Computed values

monoclinic Li₂Al₂SeSCl₄ (C2) / an optimally tuned hybrid (PBE-based, with a spin-orbit correction) / offset of the lowest direct gap above the band gap, calculated with the optimally tuned hybrid 0.20 eV
BiNiO3 (R3c) / DFT (r2SCAN) / volume 11.4 Å³ per atom
spinel cobalt ferrite / r2SCAN+rVV10 / volume 10.4 Å³ per atom
tetragonal sodium titanium nitride (Na₂TiN₂) (P4₂/mcm) / HSEsol / volume 18.1 Å³ per atom
tetragonal NiCu₂Zn intermetallic (P4/mmm) / DFT (r2SCAN) / volume 11.5 Å³ per atom; vs experimental value: volume 12.01 Å³/atom (diffraction)
Fe3Ga2Ge (P6/mmm) / DFT (r2SCAN) (remark: the magnetic order is undecided) / site magnetic moment (max.) 2.16 μB / μ0M 0.77 T / spin polarization ratio at the Fermi energy (absolute value) 6 % / energy by which FM order is favored over the best competing order 0.0 meV per magnetic atom
hexagonal Ni₃Cd₂In intermetallic (P6/mmm) / DFT (r2SCAN) / K0 110 GPa
rhombohedral HgSi₂O₄Cl₂ (R3̄m) / r2SCAN+rVV10 / net magnetization 0.00 μB per atom
trigonal calcium cadmium arsenide (CaCd₂As₂) (P3̄m1) / DFT-PBE / calculated Eg (direct) 0.21 eV
monoclinic BaSc₂OF₆ (Pm) / DFT (r2SCAN) / heat of formation -4.14 eV per atom
γ-Be₂(BO₃)F / DFT (r2SCAN) / volume 10.1 Å³ per atom; vs experimental value: Be2(BO3)F (C2/c): volume 10.13 Å³/atom (diffraction)
CsCuO (Cmcm) / hybrid DFT (HSE06) / calculated Eg (direct) 2.45 eV / ρ 4.35 g/cm3 / energy relative to the most stable decomposition products -59 meV/atom
tetragonal RbOsO₂F₂ (P4/mmm) / r2SCAN+rVV10 / ρ 6.36 g/cm3 / energy relative to the most stable decomposition products -24 meV/atom / atomisation energy per atom 4.82 eV per atom / N(EF) 0.23 per eV per atom
tetragonal strontium thorium arsenide (SrThAs₂) (I4₁/amd) / DFT (r2SCAN) / heat of formation -1.58 eV per atom
tetragonal rubidium cobalt oxide (RbCoO₂) (I4̄2d) / r2SCAN+U / ρ 4.56 g/cm3; vs experimental value: RbCoO2 (orthorhombic, Pbca): density 4.46 g/cm³ (powder, directly measured, not X-ray density)
hexagonal ordered PrBr₁.₅Cl₁.₅ (P6̄) / r2SCAN+rVV10 / volume 27.7 Å³ per atom
tetragonal K₂La₂O₂Br₅ (I4/mmm) / hybrid DFT (HSE06) / calculated Eg (direct) 2.39 eV
hexagonal Mn₂Sb₂Te₅ (P6₃/mmc) / DFT (r2SCAN) / site magnetic moment (max.) 4.42 μB / μ0M 0.00 T / energy by which FM order is favored over the best competing order -57 meV per magnetic atom
U2CSe2 (Pnma) / r2SCAN+rVV10 / volume 20.5 Å³ per atom
tetragonal barium manganese telluride (BaMnTe₂) (P4/nmm) / r2SCAN+rVV10 / volume 33.8 Å³ per atom
Na2MnS2 (Ibam) / DFT-PBE / heat of formation -0.98 eV per atom
triclinic calcium titanium nitride (Ca₄TiN₄) (P1̄) / DFT-PBE / volume 15.9 Å³ per atom; vs experimental value: volume 15.77 Å³/atom (diffraction)
tetragonal Cu₂Mn₂OTe₂ (I4/mmm) / DFT (r2SCAN) / site magnetic moment (max.) 3.85 μB / μ0M 0.00 T / energy by which FM order is favored over the best competing order -185.7 meV per magnetic atom
monoclinic cobalt(II) metavanadate / r2SCAN+U+rVV10 / net magnetization 0.00 μB per atom; vs experimental value: saturation moment per atom 0.5 μB (powder, in a saturating field, 2 K, SQUID-VSM)
triclinic rubidium oxide (Rb₄O₁₅) (P1) / DFT (r2SCAN) / heat of formation -0.48 eV per atom
tetragonal scandium nickel phosphide (ScNi₂P₂) (I4/mmm) / isotropic Eliashberg theory in PBEsol / superconducting Tc within the isotropic approximation to Eliashberg theory 0.0 K
tetragonal rhodium iridium oxide (RhIrO₄) (P4̄2₁m) / DFT-PBEsol / calculated bandgap 0.00 eV
hexagonal silicon(IV) oxide (P6̄2c) / DFT-PBE / net magnetization 0.00 μB per atom
tetragonal Fe₄IrAl₈ intermetallic (I4/mmm) / DFT (r2SCAN) / site magnetic moment (max.) 0.81 μB / μ0M 0.00 T / spin polarization ratio at the Fermi energy (absolute value) 0.0 % / energy by which FM order is favored over the best competing order -9 meV per magnetic atom
TlAuSe (P63/mmc) / r2SCAN+rVV10 / ρ 10.36 g/cm3 / energy relative to the most stable decomposition products 81 meV/atom / atomisation energy per atom 3.16 eV per atom / N(EF) 0.05 per eV per atom
K2CdZnF6 (Fm-3m) / DFT (r2SCAN) / net magnetization 0.00 μB per atom
monoclinic K₂Fe₂O₃Se (C2) / DFT (r2SCAN) / site magnetic moment (max.) 3.39 μB / μ0M 0.00 T / energy by which FM order is favored over the best competing order -474.4 meV per magnetic atom